DFT results

Crystal & Space group & Case & Theory & Remark & Result & observed \\
\hline
Mo2Ru3RhSi2 & I4mm & - & PBEsol & - & mean atomic volume 13.3 Å³/atom & - \\
AuRbO$_2$ & C2/m & - & PBEsol & - & isotropic aggregate V$_P$ 3.074 km/s; polycrystalline transverse sound velocity 1.433 km/s; θ$_D$ from elastic constants 182.4 K & - \\
TiPt2S3Se3 & P3m1 & -3% biaxial strain in the (0001) plane & r2SCAN+D3(BJ) & without LO-TO splitting & maximum zone-center phonon frequency (no LO-TO splitting) 369 cm-1 & - \\
Ga$_2$Te$_2$Se & I4$_1$md & - & PBEsol & - & direction-averaged hole mass m$_h$ (harmonic mean) 0.267 m0; maximum zone-centre vibrational frequency of the computational cell 273.4 cm-1 & - \\
ordered Sc$_{0.5}$In$_{0.5}$N & P4/nmm & - & PBEsol & - & elastic stiffness coefficient c$_{13}$ 131.1 GPa; elastic stiffness coefficient c$_{33}$ 317.5 GPa; elastic stiffness coefficient c$_{44}$ 135.7 GPa; isotropic Poisson ratio (VRH) 0.240; isotropic aggregate V$_P$ 7.375 km/s; polycrystalline transverse sound velocity 4.313 km/s & - \\
B$_5$N$_4$As & Imm2 & - & HSE06 & doubtful & calculated lowest direct bandgap 0.324 eV & - \\
Hf4C3N & Cmmm & - & PBEsol & - & bulk modulus B 258 GPa & - \\
ordered SnS$_{0.25}$Se$_{0.5}$Te$_{0.25}$ & R3m & - & PET-OMAD-S (machine-learned potential) & - & G$_H$ 23.87 GPa; VRH Young's modulus 62.14 GPa; elastic stiffness coefficient c$_{11}$ 83.55 GPa; elastic stiffness coefficient c$_{12}$ 29.48 GPa; elastic stiffness coefficient c$_{13}$ 44.33 GPa; elastic stiffness coefficient c$_{33}$ 66.39 GPa & - \\
ThSe$_2$Cl$_2$ & C2/m & (001) biaxial strain, ε = -1.5% & MACE-MPA-0+D3(BJ) (machine-learned potential) & without LO-TO splitting & maximum zone-center phonon frequency (no LO-TO splitting) 257 cm-1 & - \\
ordered Sc$_{0.4}$In$_{0.4}$Al$_{0.2}$N & R$\bar{3}$m & at p = 3 GPa & r2SCAN & without LO-TO splitting & maximum zone-center phonon frequency (no LO-TO splitting) 691 cm-1 & - \\
WAlGaO$_6$ & P$\bar{3}$1c & - & r2SCAN & - & direction-averaged hole mass m$_h$ (harmonic mean) 1.325 m0 & - \\
IrRuTi$_4$Si$_4$ & C2/m & - & HSE06 & - & average DOS within approximately ±0.4 eV of the Fermi level 0.539 states/eV per atom; G$_H$ 101.6 GPa; VRH Young's modulus 259.8 GPa; maximum zone-centre vibrational frequency of the computational cell 517.2 cm-1; E$_{mix}$ (ref. Ti$_2$IrSi$_2$ and Ti$_2$RuSi$_2$, both Immm) 0.855 meV/atom; isotropic Poisson ratio (VRH) 0.279 & - \\
YFr$_3$F$_6$ & I4/m & - & r2SCAN & without LO-TO splitting & maximum zone-center phonon frequency (no LO-TO splitting) 461 cm-1 & - \\
Sr2Ni3P4 & P-4m2 & - & PBEsol & - & average DOS within approximately ±0.2 eV of the Fermi level 0.491 states/eV per atom; G$_H$ 72.22 GPa; VRH Young's modulus 177.5 GPa; elastic stiffness coefficient c$_{11}$ 204.5 GPa; elastic stiffness coefficient c$_{12}$ 62.09 GPa; elastic stiffness coefficient c$_{13}$ 67.10 GPa & - \\
Mn$_2$LuO$_6$ & P$\bar{3}$1m & - & r2SCAN & - & lowest zone-center optical phonon frequency (negative if imaginary) 144.6 cm-1 & - \\
Al$_2$Zn$_2$La & I4/mmm & - & HSE06 & - & formation enthalpy -0.50 eV atom⁻¹ & - \\
magnesium molybdate (MgMoO$_4$) & C2/c & - & PBEsol & without LO-TO splitting & maximum zone-center phonon frequency (no LO-TO splitting) 868 cm-1 & - \\
MnGaSn & I4mm & - & r2SCAN+SOC & not the ground state & calculated energy gap 0.00 eV & - \\
Pd$_2$Mg$_2$Ca & I4/mmm & - & LDA & - & average DOS within approximately ±0.4 eV of the Fermi level 0.375 states/eV per atom & - \\
Al$_2$Mo$_3$Hf$_2$Ta & C2 & with the lattice vectors of TaNb$_2$Mo$_3$Al$_2$ & PBEsol & - & average DOS within approximately ±0.2 eV of the Fermi level 1.042 states/eV per atom & - \\
ZnAu2Al & Cm & - & PBEsol & - & lowest zone-center optical phonon frequency (negative if imaginary) 75.93 cm-1 & - \\
ordered MgTe$_{0.2}$Se$_{0.8}$ & Immm & - & r2SCAN+D4 & - & average ε$_∞$ 6.129; n$_∞$ (orientational average) 2.476 & - \\
SiP & P-3m1 & -1% biaxial strain in the (0001) plane & PET-OMat-S+D3(BJ) (machine-learned potential) & - & mean atomic volume 19.1 Å³/atom & unstrained SiP (Cmc21): volume 20.64 Å³/atom (293 K, diffraction) \\
Zn$_6$SeS$_5$ & P$\bar{6}$2m & - & PET-OMat-S+D3(BJ) (machine-learned potential) & - & formation enthalpy -0.56 eV atom⁻¹ & - \\
K2SrIn & P4/mmm & - & HSE06 & doubtful & mean Fermi speed 3.453 10⁵ m/s & - \\
ordered CdS$_{0.5}$Se$_{0.25}$Te$_{0.25}$ & I$\bar{4}$ & - & PBEsol & - & calculated lowest direct bandgap 0.666 eV & - \\
Ru3Zn2Si & Cmmm & - & HSE06 & - & formation enthalpy -0.26 eV atom⁻¹ & - \\
Zr$_2$Y & R$\bar{3}$m & - & PBEsol & - & formation enthalpy 0.10 eV atom⁻¹ & - \\
Li$_2$NaAs & R3m & - & PBEsol & - & elastic stiffness coefficient c$_{33}$ 32.57 GPa; elastic stiffness coefficient c$_{44}$ 7.59 GPa; isotropic Poisson ratio (VRH) 0.197; isotropic aggregate V$_P$ 4.485 km/s; polycrystalline transverse sound velocity 2.756 km/s; θ$_D$ from elastic constants 330.1 K & - \\
ZrTi$_2$N$_3$ & I4/mmm & - & r2SCAN & - & mean atomic volume 10.5 Å³/atom & - \\
ordered BeCd$_{0.25}$Zn$_{0.75}$Se$_2$ & P3m1 & - & r2SCAN & - & calculated lowest direct bandgap 2.101 eV & - \\
AlRuZr$_4$C$_2$ & P$\bar{6}$m2 & - & PET-OMat-S (machine-learned potential) & without LO-TO splitting & maximum zone-center phonon frequency (no LO-TO splitting) 526 cm-1 & - \\